Simulation summary

Compound, Space group, Theory, Remark, ΔHf [eV atom⁻¹], experiment
AlGaNAs, "P-6m2, No. 187", PBE+D3(BJ), -, 0.45, -
sodium indate, "R-3m, No. 166", DFT (PBEsol), -, -1.73, -
cubic lead titanate, -, DFT-LDA, -, -2.57, "PbTiO3 (P4mm): formation enthalpy -1194 kJ/mol (298 K, Kubaschewski's thermochemical tables)"
ordered Cd0.125Hg0.875S0.75Te0.25, "P3m1, No. 156", DFT (PBEsol), -, -0.19, -
LiIrIn2, "Fm-3m, No. 225", DFT (PBE), -, -0.31, -
ScIn2GaO6, "R3, No. 146", SevenNet-l3i5 (machine-learned potential), -, -2.09, -
InB2P3, "Cmcm, No. 63", DFT-LDA, -, 0.32, -
marcasite iron ditelluride, "Pnnm, No. 58", rev-vdW-DF2, -, -0.22, "formation enthalpy -17.3 kcal/mol (ε, 298 K)"
Sr3ZrSn2O9, "Cmmm, No. 65", r2SCAN meta-GGA, -, -2.87, -
C15 KBi2, -, DFT (PBEsol), -, -0.33, -
La2CuAl, "P4/mmm, No. 123", MACE-MPA-0 (machine-learned potential), -, -0.25, -
Zr2AlN MAX phase, -, r2SCAN meta-GGA, doubtful: it includes the strain energy of another functional's geometry, -1.23, -
Ba2YMn4O8, "Cmmm, No. 65", PBE+U, -, -2.54, -
ordered MnS0.5Se0.5, "P4mm, No. 99", DFT-LDA, doubtful: it includes the strain energy of another functional's geometry, -0.44, -
TiCoCu2, "P4mm, No. 99", DFT (PBEsol), -, -0.12, -
Hf2Zr3NbN6, "P3m1, No. 156", PET-OMAD-S (machine-learned potential), -, -1.83, -